First-principles data

- BaLaS2F (P4/nmm): PET-MAD-S 1.6+D3(BJ) (machine-learned potential) average volume per atom 25.6 A^3/atom
- FeAsO4 (iron(III) arsenate) (I41/a), P = 6 GPa: DFT-PBEsol maximum site-projected spin moment 3.930 μ_B; vs experiment: FeAsO4 (P21/c) at ambient pressure: ordered moment 4.01 μB (for Fe, 4.2 K, time-of-flight neutron powder diffraction)
- Ru2Co3PtAl2 (Pmmm): DFT-PBEsol (remark: doubtful: it relaxed to a cell whose proportions differ from the given one's by over 8%) calculated VBM–CBM gap 0.00 eV
- Pd5CuSn4 (P4/mmm): PET-OMat-S (machine-learned potential) min. optical phonon freq. at Γ (imag. as negative) 24.13 cm-1
- UFe2P2 (P4/nmm): MACE-MPA-0 (machine-learned potential) average volume per atom 13.4 A^3/atom
- In3Ga2P2As3 (Cm): DFT-HSE06 calculated VBM–CBM gap 1.10 eV
- TiIrCu4 (F-43m), +1.2% biaxial strain in the (001) plane: r²SCAN+rVV10+SOC density of states within about 0.2 eV of the Fermi energy 0.781 states/eV per atom, strain energy 3.763 meV per atom, average in-plane normal stress (+ tensile, − compressive) 3.986 GPa
- SbS (P-3m1): rev-vdW-DF2 average volume per atom 25.4 A^3/atom
- LiNbO3-type zinc metagermanate (R3c): DFT-r2SCAN E_onset (α = 10 μm⁻¹) 4.173 eV, reflectivity R(λ = 589 nm) 12.43 %, 589 nm refractive index 2.089, optical constant k at λ = 589 nm 0.000, 193 nm refractive index 2.267, optical constant k at λ = 193 nm 0.516
- MnAl2TiO6 (R3), under biaxial strain of +1% in the (0001) plane, other dimensions fixed: SevenNet-l3i5 (machine-learned potential) (remark: not the ground state) strain energy 3.046 meV per atom, average in-plane normal stress (+ tensile, − compressive) 4.858 GPa
- CTe2 (carbon ditelluride) (P42/mnm), P = 1 GPa: DFT (LDA) average volume per atom 28.2 A^3/atom
- PtS (platinous sulfide) (P42/m), -1% biaxial strain parallel to (100): DFT-r2SCAN strain energy 2.581 meV per atom, average in-plane normal stress (+ tensile, − compressive) -2.387 GPa
- Fe2Rh5Pt (I4/mmm): DFT-PBEsol net spin moment 0.93 Bohr magnetons per atom
- C26H26S2 (P-1), P = 1 GPa: r²SCAN+rVV10 (remark: doubtful) m_e* 2.91 m₀
- NaCrS2 (sodium thiochromite) (P-3m1), fixed NaRhS2 cell: PET-OMat-S (machine-learned potential) single-crystal elastic constant C44 30.26 GPa, Poisson's ratio (Hill) 0.248, longitudinal wave velocity of the polycrystalline aggregate 5.878 km s⁻¹, aggregate shear-wave velocity V_S 3.405 km s⁻¹, Debye temperature from elastic constants 427.7 K
- CaSnO3 (calcium metastannate) (R-3), +2.25% [0001]/[1-100] shear strain: DFT-HSE06 calculated VBM–CBM gap 4.81 eV; vs experiment: unstrained CaSnO3 (R-3): band gap 4.4 eV (powder, optical absorption)
- Hf2Ti2NbN5 (R-3m), -1.2% biaxial strain in the (0001) plane: DFT-r2SCAN calculated VBM–CBM gap 0.00 eV
- ordered HfSe0.75S0.25 (C2): PET-OMat-S (machine-learned potential) formation energy -1.18 eV per atom
- La4YZr3Bi2Sb2 (C2): DFT-r2SCAN density of states within about 0.4 eV of the Fermi energy 1.209 states/eV per atom
- NiIr2Se4 (C2/m): EV93 density of states within about 0.2 eV of the Fermi energy 0.772 states/eV per atom
- ordered MoS0.75Se0.25Te (P3m1): r²SCAN+rVV10 unit-cell parameter a 3.365 angstrom, lattice parameter c 26.83 angstrom, crystal density 6.752 g/cc, mean nearest-neighbour (NN) spacing 2.581 angstrom
- Mo3SSe5 (Cm), +1.5% biaxial strain in the (001) plane: GFN1-xTB (tight binding) calculated VBM–CBM gap 1.27 eV
- MnGaGe (P4/nmm), spin-paired calculation: DFT-r2SCAN density of states within about 0.4 eV of the Fermi energy 0.773 states/eV per atom
- LaCdPSe (R-3m): r²SCANh calculated direct band gap 1.589 eV
- ordered Zn0.5Cd0.5H2F4 (F222): SevenNet-0+D3(BJ) (machine-learned potential) min. optical phonon freq. at Γ (imag. as negative) 55.37 cm-1
- 1T-platinum(IV) selenide, uniaxial [11-20] strain of -0.5%: r²SCAN+D3(BJ) average volume per atom 21.0 A^3/atom; vs experiment: unstrained PtSe2 (P-3m1): volume 20.18 Å³/atom (diffraction)
- Ti5Al11 (P4mm): DFT (LDA) density of states within about 0.4 eV of the Fermi energy 0.482 states/eV per atom
- ordered RbTa0.5Nb0.5O3 (Imm2): MACE-MPA-0 (machine-learned potential) min. optical phonon freq. at Γ (imag. as negative) 68.44 cm-1
- Ru4Rh2NiAl7 (C2/m), P = 9 GPa: HISS calculated VBM–CBM gap 0.00 eV
- ordered Li2HfSe2.5S0.5 (Pm): DFT-PBEsol average volume per atom 19.6 A^3/atom
- Ti2VSi3 (Amm2), under biaxial strain of +1% in the (010) plane, other dimensions fixed: DFT-PBEsol calculated VBM–CBM gap 0.00 eV
- RbRuO3 (R-3m): SevenNet-l3i5 (machine-learned potential) (remark: without LO-TO splitting) ω_max(Γ) 586 cm-1